[vdW-DF-cx] PtTe2 in P-3m1: volume = 24.5 Å³/atom; vs experimental value: volume = 24.43 Å³/atom (diffraction)
[BEEF-vdW] Ca2ZnGe in P2_1/m, no. 11: volume = 25.9 Å³/atom
[r2SCAN+rVV10] BeAl2S4 in Fd-3m, no. 227: volume = 16.3 Å³/atom
[r²SCAN] Ni2Sn in Fd-3m, no. 227: volume = 13.7 Å³/atom
[GGA-PBE] NdGa in Cmcm: volume = 26.5 Å³/atom; vs experimental value: volume = 26.04 Å³/atom (diffraction)
[HSEsol] KTlS2 in I-4m2, no. 119: volume = 26.2 Å³/atom
[r²SCAN] La2PtN2 in I4/mmm, no. 139: volume = 17.9 Å³/atom
[HSE] K3AgO2 in P4_2/mcm, no. 132: volume = 20.5 Å³/atom; vs experimental value: K3AgO2 (P212121): volume = 21.24 Å³/atom (diffraction)
[r²SCAN] half-Heusler MgCuBi in F-43m: volume = 21.4 Å³/atom
[r2SCAN+U] Ba2GdWO6 in C2/m, no. 12: volume = 15.2 Å³/atom
[GGA-PBE] Ru2B in Pnnm: volume = 11.9 Å³/atom
[r2SCANh] Sc3AlO6 in R-3, no. 148: volume = 10.9 Å³/atom
[r2SCAN+rVV10] PCl3 in Pnma, no. 62: volume = 27.2 Å³/atom
[GGA-PBE] MgAlB4 in P6/mmm, no. 191: volume = 9.0 Å³/atom
[r2SCANh] InHf2NbO8 in P2, no. 3: volume = 12.1 Å³/atom
[r²SCAN] WReAl2 in Pmma, no. 51: volume = 14.7 Å³/atom